Calculated properties

PW91 run on rhombohedral CdMn₄S₅ (space group R3̄m, rhombohedral) finished: magnetization M = 1.75 μ_B/atom
DFT-r2SCAN run on orthorhombic Pb₂ZrTiO₆ (space group Pmm2, orthorhombic) (remark: doubtful: it includes the strain energy of another functional's geometry) finished: E_form = -2.66 eV per atom
RPBE run on tetragonal BaCu₃Ga₄ (space group P4/mmm, tetragonal) finished: E_form = -0.17 eV per atom
DFT-PBEsol run on Al2AsSb (space group P-4m2), -3% uniaxial strain along [100], other dimensions held finished: CBM effective mass = 0.16 m0
PBE+D3(BJ) run on trigonal W₂Mo₂S₃Se₅ (space group P3m1, trigonal), ε_biax = +1.6% in the (0001) plane, all other strains zero finished: theoretical direct band gap = 0.793 eV
DFT-PBEsol run on rhombohedral BaSrNBr (space group R3m, rhombohedral), -1.2% [0001] uniaxial strain finished: theoretical E_gap = 1.44 eV
DFT-PBEsol run on WSSe, 2D slab, +4% uniaxial strain along the shortest lattice vector finished: CBM effective mass = 0.29 m0
DFT-PBE run on cubic Al₃Te₄ (space group Fd3̄m, cubic) finished: DOS near E_F (about ±0.4 eV) = 0.281 states/eV per atom
DFT-PBEsol run on monoclinic VCuI₂F (space group P2/m, monoclinic) finished: magnetization M = 0.59 μ_B/atom
DFT-PBE run on cubic La₄SbBi₃ (space group Pm3̄m, cubic) (remark: doubtful) finished: speed of sound (longitudinal, polycrystalline) = 3.162 km s⁻¹, transverse acoustic velocity v_T in polycrystalline form = 1.704 km s⁻¹, Debye temperature Θ_D from the average sound velocity = 170.9 K
PET-OMat-S (machine-learned potential) run on AuBiSe2 (space group R-3m) finished: lowest zone-centre optic mode frequency (negative when imaginary) = 45.01 cm⁻¹
PBE+D3(BJ) run on Zn2Cd3Sn3O8 (space group P4mm), at 3 GPa finished: V/N = 14.3 Å3/atom
HSE03 run on ordered SnSe₀.₅Te₀.₅, 2D slab finished: theoretical direct band gap = 0.636 eV
DFT-PBE run on trigonal MgBe₂P₂ (space group P3̄m1, trigonal) finished: theoretical E_gap = 0.65 eV
PET-OMat-S (machine-learned potential) run on ThFe2H2 (space group P6/mmm) finished: E_form = -0.13 eV per atom
PBE0@PBE run on orthorhombic Zr₃GeO₈ (space group Immm, orthorhombic), +1% [010] uniaxial strain finished: theoretical E_gap = 4.60 eV
DFT-PBEsol run on Ag3Cu3Sn2 (space group Pmm2) finished: V/N = 16.1 Å3/atom
DFT-r2SCAN run on Ge-I finished: bulk elastic modulus = 71 GPa; vs experiment: bulk modulus 75 GPa (diamond, single crystal, adiabatic)
DFT-PBEsol run on monoclinic ordered SnS₀.₅Te₀.₅ (space group Pm, monoclinic), at the lattice parameters of Ge₂STe finished: DOS near E_F (about ±0.2 eV) = 0.187 states/eV per atom
PET-OMAD-S (machine-learned potential) run on CuGaAsCl (space group I212121) finished: V/N = 21.5 Å3/atom
DFT-PBE run on Nb2TiVS8 (space group Cm) finished: theoretical E_gap = 0.00 eV
PET-MAD-S 1.6 (machine-learned potential) run on cubic BaLi₄La (space group F4̄3m, cubic) finished: Voigt–Reuss–Hill shear modulus = 4.99 GPa, E_Hill = 13.38 GPa, C11 = 20.67 GPa, C12 = 10.74 GPa, C44 = 5.00 GPa
DFT-PBEsol run on hexagonal ZrNiCu (space group P6̄2m, hexagonal), +1.5% [11̄00] uniaxial strain finished: V/N = 14.5 Å3/atom
HSE06@PBE run on trigonal ordered MoS₁.₅Se₀.₅ (space group P3m1, trigonal), uniaxially strained by +1% along [112̄0], zero transverse strain finished: theoretical E_gap = 1.16 eV; vs experiment: MoS1.5Se0.5 (alloy, P63/mmc): optical gap 1.79 eV (1 layer, photoluminescence)
DFT-r2SCAN run on orthorhombic YNiO₃ (space group Pnma, orthorhombic) finished: magnetization M = 0.20 μ_B/atom
EAM (force field) run on TiCu2Al (space group P4mm) (remark: doubtful: it relaxed to a cell whose proportions differ from the given one's by over 8%; without LO-TO splitting) finished: highest phonon wavenumber at q = 0 (without LO–TO splitting) = 263 cm⁻¹
DFT-HSE06 run on orthorhombic Cs₂SnGeBr₃Cl₃ (space group Pmmm, orthorhombic), (001) in-plane biaxial strain of +3% finished: theoretical E_gap = 0.75 eV
DFT-r2SCAN run on Ta2NbV3N6 (space group P-6), +1% biaxial strain in the (0001) plane finished: theoretical E_gap = 0.00 eV
DFT-PBEsol run on tetragonal Mn₆SiSnC₂ (space group P4/mmm, tetragonal), at the lattice parameters of Mn₆GaSnC₂ finished: magnetization M = 0.58 μ_B/atom
MACE-MPA-0 (machine-learned potential) run on tetragonal GeO₂ finished: V/N = 9.7 Å3/atom; vs experiment: volume 9.26 Å³/atom (diffraction)
DFT (LDA) run on hexagonal ScTlS₂ (space group P6₃/mmc, hexagonal), (101̄0) in-plane biaxial strain of +1% finished: theoretical direct band gap = 1.520 eV
DFT-HSE06 run on Al5B2P7 (space group R3m) finished: theoretical E_gap = 1.84 eV